Computed values

DFT-LDA run on intermetallic BeAl (P-6m2), 4 GPa finished: mean density of states in a window of roughly ±0.2 eV centred on EF = 0.389 states/eV per atom, mean magnitude of the group velocity on the Fermi surface = 11.29 10⁵ m/s
PBE0@PBE run on InGa3Se4 (P3m1), -1.5% uniaxial strain along [11-20] finished: calculated E_gap = 2.0 eV
r2SCAN meta-GGA run on Ca2Mg4PBi3 (P3m1) finished: calculated density = 4.990 g/cm^3, average nearest-neighbor distance ⟨dNN⟩ = 2.867 angstrom, unit-cell parameter a = 4.620 angstrom, length of lattice vector c = 15.04 angstrom, mean P-site bond distance (CN = 7) = 2.902 angstrom
DFT (PBEsol) run on SrN2 (I4/mmm), on the lattice of CaN2 (remark: without LO-TO splitting) finished: ω_max(Γ) = 1656 cm-1
MACE-MPA-0 (machine-learned potential) run on GaB2PAs2 (P3m1) (remark: without LO-TO splitting) finished: ω_max(Γ) = 512 cm-1
PBE+U run on lanthanum manganese cobalt oxide (LaMn5Co2O12) (C2/m) finished: largest single-site spin moment (m_max) = 4.010 μ_B
r2SCAN meta-GGA run on intermetallic WMoAgAl5 (P4/mmm), ε_biax = +3.6% in the (100) plane, all other strains zero finished: mean density of states in a window of roughly ±0.2 eV centred on EF = 0.150 states/eV per atom, E_strain = 39.21 meV per atom, mean in-plane stress (negative in compression) = 10.54 GPa
DFT (PBE) run on cobalt nickel bromide (CoNiBr4), freestanding sheet, in-plane strain: +0.75%, biaxial finished: average nearest-neighbor distance ⟨dNN⟩ = 2.571 angstrom, thickness excluding van der Waals radii = 2.816 angstrom, shortest Co–X distance (X in the first shell) = 2.593 angstrom, distance from cobalt to the furthest atom in its first coordination sphere = 2.601 angstrom
rSCAN run on Y4AsO4Cl (P2/m) finished: calculated smallest valence-to-conduction band gap at the same k-point = 1.536 eV
DFT (PBE) run on C15b MgCu4Sn, +1.5% strain along [110], no Poisson relaxation (remark: doubtful) finished: mean density of states in a window of roughly ±0.2 eV centred on EF = 0.154 states/eV per atom
DFT (PBE) run on Mn6SnGeC2 (P4/mmm), -4.5% biaxial strain in the (001) plane finished: magnetization M = 0.6 μB/atom [lab value: unstrained MnSn0.166667Ge0.166667C0.333333 (alloy, Pm-3m): saturation moment per atom 0.144 μB (1.8 K, isothermal magnetization M(H))]
DFT (PBEsol) run on niobium vanadium carbide (Nb4VC5) (R-3m) finished: calculated density = 7.578 g/cm^3, average nearest-neighbor distance ⟨dNN⟩ = 2.184 angstrom, unit-cell parameter a = 3.111 angstrom, length of lattice vector c = 37.86 angstrom, mean Nb-site bond distance (CN = 6) = 2.214 angstrom
DFT (PBEsol) run on silver antimonide (Ag3Sb) (Pm-3m) finished: mean density of states in a window of roughly ±0.2 eV centred on EF = 0.288 states/eV per atom, mean magnitude of the group velocity on the Fermi surface = 10.62 10⁵ m/s
r2SCAN meta-GGA run on In2GaAl3N3As3 (Cm) finished: mean N-site bond distance (CN = 4) = 2.141 angstrom
DFT (PBEsol) run on cadmium indium gallium sulfide (CdInGaS4) (P222) (remark: without LO-TO splitting) finished: ω_max(Γ) = 334 cm-1
DFT (PBEsol) run on zirconium palladium silicide (ZrPdSi2) (Pmn2_1), +2% strain applied along the [001] axis finished: calculated E_gap = 0.0 eV
PBE+D3(BJ) run on ordered SnS1.5Se0.5 (P3m1), 4 GPa (remark: doubtful) finished: mean electronic dielectric constant ε∞ = 11.13
r2SCAN meta-GGA run on lanthanum bismuth aluminum oxide (LaBiAl2O6) (P4_2/mcm), 4 GPa finished: conduction-band effective mass = 0.49 m_e
PET-OMAD-S (machine-learned potential) run on Pb3CdSSe3 (R3m) finished: min. optical phonon freq. at Γ (imag. as negative) = 38.71 cm-1
DFT-LDA run on ZrHfSiGe (Pmm2) finished: ΔHf = -0.6 eV/atom
DFT (PBE) run on lanthanum manganese iron silicide (La4Mn3FeSi4) (Pmm2) finished: calculated E_gap = 0.0 eV
PBE+U run on cuprous chromite (CuCrO2) (C2/m) finished: magnetization M = 0.0 μB/atom
r2SCAN+rVV10 run on GeSnS3Se (P3m1), -1.5% biaxial strain in the (0001) plane finished: mean atomic volume = 22 Å3/atom
DFT (PBE) run on mercury zinc tin oxide (HgZnSn2O6) (R3), biaxial ε∥ = -1.2%, (0001) plane finished: directional harmonic mean hole mass ⟨1/mh*⟩⁻¹ = 2.282 m_e, E_strain = 3.710 meV per atom, mean in-plane stress (negative in compression) = -3.647 GPa
Tersoff (force field) run on zinc-blende Si0.5Ge0.5 (F-43m), 2 GPa finished: H − HWZ = 0.000 meV per atom
DFT (PBE) run on KLi6BiO6 (R-3m), +1.5% uniaxial strain along [1-100], other dimensions held finished: calculated E_gap = 1.5 eV
DFT (PBEsol) run on B2 TiCu (Pm-3m), relaxed from P4/mmm finished: mean density of states in a window of roughly ±0.2 eV centred on EF = 1.917 states/eV per atom, mean magnitude of the group velocity on the Fermi surface = 1.922 10⁵ m/s
DFT (PBEsol) run on W2NiPt (Pmm2) finished: mean density of states in a window of roughly ±0.2 eV centred on EF = 0.705 states/eV per atom, mean magnitude of the group velocity on the Fermi surface = 3.724 10⁵ m/s
PBE+D3(BJ) run on PbSi3C4 (Pmm2) finished: mean atomic volume = 12 Å3/atom
DFT (PBEsol) run on Zn2SeTe (R3m), +1.5% biaxial strain in the (0001) plane finished: lattice strain Δd/d0 of the (0001) planes = -0.932 %
r2SCAN meta-GGA run on CuSn8Sb (C222), on the lattice of AuSn8Sb (remark: doubtful) finished: mean density of states in a window of roughly ±0.2 eV centred on EF = 0.510 states/eV per atom
PBE0@PBE run on HTaO3 (R-3) finished: calculated E_gap = 5.1 eV [lab value: HTaO3 (phase not stated): optical gap 4.7 eV (powder, described as N-doped, UV-vis diffuse reflectance)]